First-principles data

## Mo₃ReS₈ (P6̄m2, hexagonal)
PBE+D3(BJ) results
lattice parameter a: 3.146 angstrom
unit cell dimension c: 23.97 angstrom
density: 5.905 g/cc
average nearest-neighbor distance: 2.398 angstrom

## Hf₂TiN₃ (C2/m, monoclinic), [001] axis strained uniaxially by -3%
DFT-PBEsol results
lattice parameter a: 13.63 angstrom
b-axis lattice constant: 3.168 angstrom
unit cell dimension c: 6.040 angstrom
density: 11.68 g/cc
average nearest-neighbor distance: 2.166 angstrom
distance from titanium to the closest atom in its first coordination shell: 2.131 angstrom

## SnSiO₄ (P6₃, hexagonal)
DFT-PBE results
lattice parameter a: 5.391 angstrom
unit cell dimension c: 9.447 angstrom
density: 2.944 g/cc
average nearest-neighbor distance: 1.681 angstrom

## Pb2ZrTiO6 (Pmm2)
DFT-PBEsol results
lattice parameter a: 4.012 angstrom
b-axis lattice constant: 7.941 angstrom
unit cell dimension c: 4.264 angstrom
density: 7.940 g/cc
average nearest-neighbor distance: 2.036 angstrom
distance from lead to the closest atom in its first coordination shell: 2.475 angstrom

## Mo₄Se₃Te₅ (Pm, monoclinic), -1% biaxial strain parallel to (001)
PBE+D3(BJ) results
lattice parameter a: 6.159 angstrom
b-axis lattice constant: 3.340 angstrom
unit cell dimension c: 13.30 angstrom
density: 7.682 g/cc
average nearest-neighbor distance: 2.617 angstrom
distance from tellurium to the closest atom in its first coordination shell: 2.688 angstrom

## Ru3Co2Al5 (P2/m), +1.5% uniaxial strain along [100]
DFT-PBE results
lattice parameter a: 6.679 angstrom
b-axis lattice constant: 2.949 angstrom
unit cell dimension c: 6.566 angstrom
density: 7.139 g/cc
average nearest-neighbor distance: 2.531 angstrom
distance from aluminum to the closest atom in its first coordination shell: 2.502 angstrom

## CdZnSe₂ (Cm, monoclinic), -0.8% biaxial strain parallel to (001)
DFT-PBEsol results
lattice parameter a: 15.18 angstrom
b-axis lattice constant: 4.095 angstrom
unit cell dimension c: 7.229 angstrom
density: 5.571 g/cc
average nearest-neighbor distance: 2.488 angstrom
distance from selenium to the closest atom in its first coordination shell: 2.430 angstrom

## Ga₄N₂PAs (I4̄2m, tetragonal), +2% biaxial strain parallel to (110)
DFT-r2SCAN results
lattice parameter a: 5.075 angstrom
unit cell dimension c: 10.23 angstrom
density: 5.206 g/cc
average nearest-neighbor distance: 2.138 angstrom
distance from nitrogen to the closest atom in its first coordination shell: 2.060 angstrom
d_max from N to its first coordination shell: 2.096 angstrom

## Ni₃Bi₄O₆F₆ (I4̄3m, cubic)
PBE+U results
lattice parameter a: 8.302 angstrom

## 19H-silicon carbide (P3m1, trigonal)
DFT-PBEsol results
lattice parameter a: 3.078 angstrom
unit cell dimension c: 47.84 angstrom
density: 3.223 g/cc
average nearest-neighbor distance: 1.885 angstrom
minimum pair distance r_min around Si sites: 1.883 angstrom
measured: a = 3.08, c = 47.85 Å (19H); SiC (phase not stated): density = 3.21 g/cm³ (300 K)

## Mn2FeNi3 (Pmmm), -1% uniaxial strain along [100]
DFT-PBEsol results
lattice parameter a: 2.408 angstrom
b-axis lattice constant: 3.583 angstrom
unit cell dimension c: 7.300 angstrom
density: 9.015 g/cc
average nearest-neighbor distance: 2.403 angstrom
distance from iron to the closest atom in its first coordination shell: 2.408 angstrom

## Ba₂FeTaO₆ (barium iron tantalate) (P4/mmm, tetragonal), P = 12 GPa
DFT-PBEsol results
lattice parameter a: 3.920 angstrom
unit cell dimension c: 7.893 angstrom
density: 8.315 g/cc
average nearest-neighbor distance: 2.095 angstrom
distance from tantalum to the closest atom in its first coordination shell: 1.946 angstrom
d_max from Ta to its first coordination shell: 1.960 angstrom

## InGaNAs (P3m1, trigonal), [11̄00] axis strained uniaxially by +3.6%
DFT-PBEsol results
lattice parameter a: 3.692 angstrom
unit cell dimension c: 6.550 angstrom
density: 6.024 g/cc
average nearest-neighbor distance: 2.224 angstrom
distance from arsenic to the closest atom in its first coordination shell: 2.506 angstrom
d_max from As to its first coordination shell: 2.553 angstrom

## MgAg (R-3m), -4.5% biaxial strain in the (0001) plane
DFT (LDA) results
lattice parameter a: 2.848 angstrom
unit cell dimension c: 13.95 angstrom
density: 6.724 g/cc
average nearest-neighbor distance: 2.847 angstrom
distance from silver to the closest atom in its first coordination shell: 2.847 angstrom
d_max from Ag to its first coordination shell: 2.848 angstrom
measured: unstrained MgAg (beta', Pm-3m): density = 6.111 g/cm³ (single crystal, 77 K)

## Rh2O3(II)-type indium oxide
DFT-PBEsol results
lattice parameter a: 7.971 angstrom
b-axis lattice constant: 5.522 angstrom
unit cell dimension c: 5.609 angstrom
density: 7.470 g/cc
average nearest-neighbor distance: 2.143 angstrom
measured: a = 7.929, b = 5.482, c = 5.59 Å (powder, on the paper's own axes); In2O3 (phase not stated): density = 7.179 g/cm³ (cubic)

## TaNbW2C2N2 (Pmm2), +1.5% biaxial strain in the (001) plane
DFT-r2SCAN results
lattice parameter a: 2.902 angstrom
b-axis lattice constant: 2.980 angstrom
unit cell dimension c: 10.08 angstrom
density: 13.21 g/cc
average nearest-neighbor distance: 2.220 angstrom
distance from tantalum to the closest atom in its first coordination shell: 2.198 angstrom

## Ga₅P₂As₂Sb (I4̄m2, tetragonal)
DFT-PBEsol results
lattice parameter a: 4.008 angstrom
unit cell dimension c: 28.23 angstrom
density: 4.998 g/cc
average nearest-neighbor distance: 2.433 angstrom

## W₂Mo₂Se₇Te (Pm, monoclinic), +0.75% biaxial strain parallel to (100)
rev-vdW-DF2 results
lattice parameter a: 6.862 angstrom
b-axis lattice constant: 3.359 angstrom
unit cell dimension c: 11.63 angstrom
density: 7.998 g/cc
average nearest-neighbor distance: 2.561 angstrom
distance from tellurium to the closest atom in its first coordination shell: 2.716 angstrom

## Ni8GeSi7 (Pm), +2% biaxial strain in the (100) plane
DFT-PBEsol results
lattice parameter a: 5.452 angstrom
b-axis lattice constant: 3.396 angstrom
unit cell dimension c: 10.55 angstrom
density: 6.280 g/cc
average nearest-neighbor distance: 2.288 angstrom
distance from germanium to the closest atom in its first coordination shell: 2.340 angstrom

## Ca₂RuO₄ (dicalcium ruthenate) (Cmce, orthorhombic), [010] axis strained uniaxially by -0.75%
DFT-PBEsol results
lattice parameter a: 12.46 angstrom
b-axis lattice constant: 5.196 angstrom
unit cell dimension c: 5.261 angstrom
density: 4.781 g/cc
average nearest-neighbor distance: 2.053 angstrom
distance from oxygen to the closest atom in its first coordination shell: 1.913 angstrom

## Mg₄CBr₄ (I4/mmm, tetragonal), P = 3 GPa
DFT-r2SCAN results
lattice parameter a: 4.688 angstrom
unit cell dimension c: 15.53 angstrom
density: 4.174 g/cc
average nearest-neighbor distance: 2.537 angstrom
distance from bromine to the closest atom in its first coordination shell: 2.835 angstrom
d_max from Br to its first coordination shell: 2.850 angstrom

## Pd2GeSi (P21/m), +1.5% biaxial strain in the (010) plane
DFT-PBEsol results
lattice parameter a: 5.720 angstrom
b-axis lattice constant: 3.406 angstrom
unit cell dimension c: 6.265 angstrom
density: 8.532 g/cc
average nearest-neighbor distance: 2.459 angstrom
distance from germanium to the closest atom in its first coordination shell: 2.512 angstrom

## CrTi2HfN4 (Pmmm), -1% biaxial strain in the (001) plane
DFT-PBEsol results
lattice parameter a: 2.995 angstrom
b-axis lattice constant: 4.252 angstrom
unit cell dimension c: 5.993 angstrom
density: 8.315 g/cc
average nearest-neighbor distance: 2.074 angstrom
distance from titanium to the closest atom in its first coordination shell: 2.055 angstrom

## Mg₂LaNi₉ (R3̄m, rhombohedral)
DFT-PBE results
lattice parameter a: 4.895 angstrom
unit cell dimension c: 23.68 angstrom
measured: a = 4.923 Å (PuNi3 type)

## Sr₂RhO₂S₂ (Imm2, orthorhombic), [001] axis strained uniaxially by +1.5%
DFT-PBE results
lattice parameter a: 4.008 angstrom
b-axis lattice constant: 4.526 angstrom
unit cell dimension c: 14.54 angstrom
density: 4.713 g/cc
average nearest-neighbor distance: 2.302 angstrom
distance from sulfur to the closest atom in its first coordination shell: 2.345 angstrom

## Pd₄GeSi (P6̄m2, hexagonal), P = 6 GPa
DFT-PBE results
lattice parameter a: 4.225 angstrom
unit cell dimension c: 5.576 angstrom
density: 10.14 g/cc
average nearest-neighbor distance: 2.543 angstrom

## rhombohedral LaAlO3 (R-3c), at 3 GPa
DFT-PBEsol results
lattice parameter a: 5.326 angstrom
unit cell dimension c: 12.98 angstrom
density: 6.681 g/cc
average nearest-neighbor distance: 2.007 angstrom
distance from aluminum to the closest atom in its first coordination shell: 1.889 angstrom
d_max from Al to its first coordination shell: 1.889 angstrom
measured: LaAlO3 (pseudocubic perovskite, R-3c) at ambient pressure: density = 6.51 g/cm³ (single crystal, 298 K); LaAlO3 (pseudocubic, R-3c) at ambient pressure: a = 3.788 Å (single crystal, pseudocubic cell)

## AuSbTe₂ (R3m, rhombohedral), -0.5% biaxial strain parallel to (0001)
DFT-PBE results
lattice parameter a: 4.211 angstrom
unit cell dimension c: 21.67 angstrom
density: 8.591 g/cc
average nearest-neighbor distance: 2.907 angstrom
distance from tellurium to the closest atom in its first coordination shell: 2.814 angstrom
d_max from Te to its first coordination shell: 3.350 angstrom

## AuCuSn₂ (P3̄m1, trigonal)
DFT-PBE results
lattice parameter a: 4.310 angstrom
unit cell dimension c: 5.335 angstrom
density: 9.635 g/cc
average nearest-neighbor distance: 2.719 angstrom
distance from copper to the closest atom in its first coordination shell: 2.667 angstrom
d_max from Cu to its first coordination shell: 2.770 angstrom
measured: a = 4.26, c = 5.269 Å (single crystal, X-ray diffraction)

## ZnSiN2 (P3m1), at 3 GPa
DFT-PBE results
lattice parameter a: 3.058 angstrom
unit cell dimension c: 5.238 angstrom
density: 4.756 g/cc
average nearest-neighbor distance: 1.788 angstrom
distance from nitrogen to the closest atom in its first coordination shell: 1.659 angstrom
d_max from N to its first coordination shell: 2.095 angstrom

## SrMn₃Ge₄O₁₂ (Im3̄, cubic)
PBE+U results
lattice parameter a: 7.496 angstrom

## ZrAg₅Sn₂ (Pmm2, orthorhombic)
DFT-r2SCAN results
lattice parameter a: 4.704 angstrom
b-axis lattice constant: 5.926 angstrom
unit cell dimension c: 5.638 angstrom
density: 9.170 g/cc
average nearest-neighbor distance: 2.927 angstrom
distance from tin to the closest atom in its first coordination shell: 2.927 angstrom